Simulation summary

Task: estimate the PBE result for KF in Fm-3m (+2.4% biaxial strain in the (111) plane).
Answer: energy relative to the unstrained cell 2.830 meV/atom and mean in-plane stress, positive in tension 1.124 GPa

Task: estimate the LDA result for Mg3Cd4HgSe8 in Pm ((010) biaxial strain, ε = +2%).
Answer: electron effective mass 0.08 m_e

Q: What does r2SCAN give for ZnHg3Se4 in P-43m?
A: The shear modulus (Hill average) is 16.17 GPa, the Young's modulus (Hill average) is 44.07 GPa, the elastic constant C11 is 65.47 GPa, the elastic constant C12 is 47.27 GPa, the elastic constant C44 is 23.76 GPa and the Poisson's ratio (Hill average) is 0.362.

Experiment gives RbH (8-coordinate, Pm-3m) a bulk modulus of 18.4 GPa (high-pressure phase).
Task: estimate the rev-vdW-DF2 result for RbH in Fm-3m (cell parameters taken from KH).
Answer: bulk modulus 24 GPa

Q: What does HSE06@PBE give for a free-standing 2D crystal of GeBrI (biaxial in-plane strain ε = +0.5%)?
A: The calculated band gap is 3.04 eV.

Task: estimate the PBE result for GaYP2 in P3m1 (remark: doubtful).
Answer: mean electronic relative permittivity 10.71

Q: What does PBEsol give for ordered LiCl0.75Br0.25 in C2/m ((010) biaxial strain, ε = +1.2%)?
A: The electron effective mass is 0.44 m_e.

Measurements on Ca4P2O (I4/mmm) find a = 4.497 Å.
Q: What does PBEsol give for anti-Ruddlesden-Popper Ca4P2O?
A: The density is 2.680 g/cm³, the mean distance to the nearest neighbour is 2.504 Å, the lattice constant a is 4.451 Å, the lattice constant c is 14.90 Å and the mean distance from the P site to its 9 nearest neighbours is 3.074 Å.

As measured, unstrained CoF2 (rutile, P42/mnm) has an ordered moment of 2.57 μB (powder, for Co, neutron diffraction).
Q: What does r²SCAN+rVV10 give for CoF2 in P42/mnm ((001) biaxial strain, ε = -3.6%)?
A: The largest spin moment on one atom is 2.737 μB.

Q: What does r2SCAN give for CSi9 in I-4?
A: The density is 2.491 g/cm³, the mean distance to the nearest neighbour is 2.134 Å, the lattice constant a is 8.221 Å, the lattice constant c is 5.223 Å and the mean distance from the C site to its 4 nearest neighbours is 1.942 Å.

Experiment gives Ag (Fm-3m) a C11 of 122 GPa (cubic, 298 K), a C12 of 89.7 GPa (single crystal, 293 K, isothermal), a Poisson's ratio of 0.38 (fcc) and a longitudinal speed of sound of 3640 m/s (fcc, 293 K).
Task: estimate the PBE result for Ag in Fm-3m (remark: doubtful).
Answer: elastic constant C11 112.5 GPa, elastic constant C12 82.60 GPa, Poisson's ratio (Hill average) 0.364 and longitudinal speed of sound in a polycrystal 3.595 km/s

Measurements on Pd (Fm-3m) find a density of 12.02 g/cm³ (at STP).
Q: What does PBEsol give for Pd in R-3m?
A: The density is 12.13 g/cm³, the mean distance to the nearest neighbour is 2.728 Å, the lattice constant a is 2.728 Å, the lattice constant c is 20.34 Å and the mean distance from the Pd site to its 12 nearest neighbours is 2.742 Å.